First-principles data

MgSn2Zn3O6 (P4mm) / rev-vdW-DF2 / theoretical smallest direct gap 1.587 eV
Sc4Ag2AuAl (R-3m) / AM05 (remark: doubtful: it includes the strain energy of another functional's geometry) / formation energy -0.46 eV/atom
Mn2NiMoO6 (R3) / optB88-vdW (remark: doubtful) / density of states within about 0.2 eV of the Fermi level 0.517 states/eV per atom / spin polarisation near the Fermi level -47.51 % / largest spin moment on one atom 3.857 μB
Sn3ZrSSe7 (Cm) / r2SCAN+rVV10 / volume 26.0 Å³/atom
C3H9ClPb (P21/m) / r2SCANh / theoretical band gap 4.96 eV
hexagonal Gd2O3 (P-3m1) / PBEsol / formation energy -3.56 eV/atom; vs measured: Gd2O3 (C-type cubic (bixbyite), Ia-3): formation enthalpy -1830 kJ/mol (298 K)
La2Cu2AlInGa4 (Pmm2), +1.5% isotropic strain within the (100) plane / r2SCAN / longest distance from Ga to its first shell of neighbours 3.055 Å / strain normal to the (100) plane -0.849 %
K4RuO4 (C2/m) / r2SCAN / density 3.164 g/cm³ / mean distance to the nearest neighbour 2.239 Å / lattice constant a 9.123 Å / lattice constant b 6.280 Å / lattice constant c 6.111 Å / β of the conventional cell 105.5 °
AgLiAl2Te4 (I-4) / HSE06 (remark: doubtful: it includes the strain energy of another functional's geometry) / formation energy -0.67 eV/atom
TiMoCo (P3m1), same cell size and shape as WMoCo / PBEsol / theoretical band gap 0.00 eV
ε-MoO3 / HSE06 / theoretical smallest direct gap 4.178 eV; vs measured: MoO3 (orthorhombic alpha-MoO3, Pnma): smallest direct gap 3.2 eV (nanostructure, diffuse reflectance spectroscopy)
Zr5Zn2C3 (R-3m) / PBEsol / bulk modulus 126 GPa
Pb2CuWO6 (Fm-3m) / TASK / density of states within about 0.2 eV of the Fermi level 0.204 states/eV per atom / spin polarisation near the Fermi level -100 % / largest spin moment on one atom 0.700 μB
Mg3Cd2Zn3O8 (Cm), pressure: 12 GPa / HSE06@PBE / theoretical band gap 2.10 eV
wolframite InTaO4 (P2/c), +2% isotropic strain within the (010) plane / HSE06 / onset of strong absorption (10 per μm) 5.538 eV / reflectance at 589 nm 12.35 % / refractive index at 589 nm 2.084 / extinction coefficient at 589 nm 0.000 / refractive index at 193 nm 3.060 / extinction coefficient at 193 nm 0.959
NiCuAl4 (P3m1), -2% isotropic strain within the (10-10) plane / PBEsol / density of states within about 0.2 eV of the Fermi level 0.336 states/eV per atom / mean in-plane stress, positive in tension -4.216 GPa